Simulation summary

We ran PBEsol on NbTiO₄ [Cmmm] (under biaxial strain of -2% in the (100) plane) and found that its lattice constant a is 6.671 Å, its lattice constant b is 6.625 Å, its lattice constant c is 2.895 Å, its density is 5.315 g/cm³, its mean distance to the nearest neighbour is 1.952 Å and its shortest distance from Ti to its first shell of neighbours is 1.927 Å. We ran PBE on NiPdSi₂ [Pmn2₁] and found that its lattice constant a is 3.408 Å, its lattice constant b is 5.435 Å, its lattice constant c is 5.921 Å, its density is 6.701 g/cm³, its mean distance to the nearest neighbour is 2.357 Å and its shortest distance from Ni to its first shell of neighbours is 2.358 Å. We ran PBE on InPt₅P [P4/mmm] (under biaxial strain of -0.5% in the (110) plane) and found that its lattice constant a is 3.993 Å, its lattice constant c is 7.042 Å, its density is 16.59 g/cm³, its mean distance to the nearest neighbour is 2.554 Å, its shortest distance from In to its first shell of neighbours is 2.811 Å and its longest distance from In to its first shell of neighbours is 2.896 Å. Measurements on unstrained InPt5P (tetragonal, P4/mmm) find a = 3.93, c = 6.95 Å. We ran PBEsol on Ni₃Pt₃Mn₂ [P4mm] and found that its lattice constant a is 3.755 Å, its lattice constant c is 7.236 Å, its density is 14.18 g/cm³ and its mean distance to the nearest neighbour is 2.537 Å. We ran LDA on CdPbTe₂ [P3m1] (at a pressure of 0.5 GPa) and found that its lattice constant a is 4.475 Å, its lattice constant c is 8.557 Å, its density is 6.433 g/cm³, its mean distance to the nearest neighbour is 2.822 Å, its shortest distance from Te to its first shell of neighbours is 2.738 Å and its longest distance from Te to its first shell of neighbours is 3.006 Å. We ran PBE on Sc2O2Te [I4/mmm] (-1% uniaxial strain along [001]) and found that its lattice constant a is 3.733 Å, its lattice constant c is 11.71 Å, its density is 5.077 g/cm³, its mean distance to the nearest neighbour is 2.340 Å, its shortest distance from Sc to its first shell of neighbours is 2.103 Å and its longest distance from Sc to its first shell of neighbours is 2.103 Å. We ran PBEsol on LiNbS2 [P-6m2] (-1% biaxial strain in the (0001) plane) and found that its lattice constant a is 3.254 Å, its lattice constant c is 26.84 Å, its density is 4.425 g/cm³, its mean distance to the nearest neighbour is 2.459 Å, its shortest distance from Nb to its first shell of neighbours is 2.459 Å and its longest distance from Nb to its first shell of neighbours is 2.527 Å. We ran PBE on Ni₃Lu₂B₆ [Cmmm] and found that its lattice constant a is 7.624 Å, its lattice constant b is 8.565 Å and its lattice constant c is 3.424 Å. Experimentally, it has a = 7.63, b = 8.625, c = 3.439 Å (diffraction, on the paper's own axes). We ran PBEsol on YLa [P6̄m2] (under biaxial strain of +1.2% in the (0001) plane) and found that its lattice constant a is 3.654 Å, its lattice constant c is 5.761 Å, its density is 5.678 g/cm³, its mean distance to the nearest neighbour is 3.571 Å, its shortest distance from Y to its first shell of neighbours is 3.571 Å and its longest distance from Y to its first shell of neighbours is 3.654 Å. We ran PBE on Co₄WTa [P3̄m1] and found that its lattice constant a is 4.709 Å and its lattice constant c is 7.698 Å. We ran PBEsol on Mo₂Fe [P3̄m1] (P3̄m1 configuration, 50% heteroatomic pairs) and found that its lattice constant a is 4.347 Å, its lattice constant c is 5.151 Å, its density is 9.760 g/cm³ and its mean distance to the nearest neighbour is 2.575 Å. We ran PBE on AlNbWN₃ [P6̄] and found that its lattice constant a is 5.063 Å, its lattice constant c is 2.936 Å, its density is 8.809 g/cm³ and its mean distance to the nearest neighbour is 1.952 Å.